First-principles data

formula	symmetry	functional	volume [Å³ per atom]	observed
CoCu	C2/m, monoclinic	PBEsol	10.9	-
Na4HF3	Pm-3m, cubic	PW91	13.0	-
rhombohedral antimony telluride	-	PET-OMat-S+D3(BJ) (machine-learned potential)	31.9	volume 31.97 Å³/atom (302 K, diffraction)
Fe3Ni2Au3	P2/m, monoclinic	LDA	12.9	-
SrSnPb2	P4/mmm, tetragonal	WC	30.0	-
B1 zirconium nitride	-	PET-OMat-S (machine-learned potential)	12.1	volume 11.99 Å³/atom (diffraction)
Nb6SnPb	Pm-3	PBE	19.0	-
In3GaSe3S	Pm, monoclinic	PBE+D3(BJ)	27.2	-
W2MoS8O	Cmmm, orthorhombic	PET-MAD-S 1.6 (machine-learned potential)	25.9	-
Ni3Te4	C2/m, monoclinic	PBEsol	19.6	-
Ta2Nb2BC	P-3m1, trigonal	LDA	13.7	-
MgSiO3	C2/m	r²SCAN	10.0	MgSiO3 (Pbca): volume 10.39 Å³/atom (diffraction)